Simulation summary

| Compound | Symmetry | System | Theory | Result | measured |
|---|---|---|---|---|---|
| defect chalcopyrite cadmium gallium telluride | No. 82 | - | r2SCAN+rVV10 | highest principal lattice thermal conductivity (LTC) at 300 K from an r2SCAN phonon BTE calculation 3.84 W m⁻¹ K⁻¹ | - |
| Cu2Li2ScTe4 | No. 164 | - | optB86b-vdW | density ρ 5.60 g/cc; energy relative to competing phases 23 meV per atom; N(E_F) 0.33 per eV per atom | - |
| MnSiN2 (manganese silicon nitride) | No. 92 | - | r2SCAN | magnetization M 0.00 μB per atom | - |
| B5GeSi | No. 8 | - | r2SCAN+rVV10 | cell volume per atom 10.7 Å³ per atom | - |
| Na2O2 | P63/mmc | - | rev-vdW-DF2 | cell volume per atom 12.5 Å³ per atom | Na2O2 (P-62m): volume 12.48 Å³/atom (diffraction) |
| Hg3TaW2S6 | P-62m | - | r2SCAN+rVV10 | cell volume per atom 20.1 Å³ per atom | - |
| Ba7Mn6O20Pb | No. 8 | - | r2SCAN | magnetization M 0.00 μB per atom | - |
| BNbO4 | No. 88 | - | r2SCAN | density ρ 5.68 g/cc; energy relative to competing phases 196 meV per atom; E_coh 6.60 eV per atom | BNbO4 (zircon type, I41/amd): density 5.27 g/cm³ (X-ray density) |
| ordered Ba1.5Sr1.5Au2Al2O5 | No. 146 | - | r2SCAN | bulk modulus B_0 80 GPa | - |
| GeTe (germanium telluride) | No. 166 | - | r2SCAN | density ρ 5.49 g/cc; E_coh 3.14 eV per atom | GeTe (R3m): density 6.19 g/cm³ (298 K), cohesive energy 589 kJ/mol (heats of formation) |
| CaO5Sn2 | No. 63 | - | r2SCAN | magnetization M 0.00 μB per atom | - |
| TiO2 (titanium dioxide) | No. 60 | - | r2SCANh | calculated energy band gap 3.60 eV | TiO2 (phase not stated): band gap 3.1 eV (approximate) |
| ζ-V2O5 | C2/m | temperature: 300 | Boltzmann equation in r2SCAN | κ_l,avg (300 K, phonon BTE, r2SCAN) 4.91 W m⁻¹ K⁻¹; r2SCAN BTE phonon thermal conductivity κ_ph in the direction of poorest heat conduction at 300 K 2.54 W m⁻¹ K⁻¹; κ_L,max/κ_L,min at 300 K (r2SCAN, BTE) 3.18; mean phonon Γ/ω (r2SCAN, 300 K) 2.6 %; proportion of the phonon thermal conductivity due to interband tunnelling at 300 K in r2SCAN 11 % | V2O5 (Pmmn): thermal conductivity 4.4 W/(m K) (298 K) |
| F6SnTi (11-26) surface | No. 148 | - | r2SCAN | specific surface energy 0.07 J/m² | - |
| ScZrN2 | P63/mmc | - | r2SCAN+rVV10 | bulk modulus B_0 238 GPa | - |
| B6Fe4O13 | No. 121 | - | r2SCAN+U | magnetization M 0.00 μB per atom | - |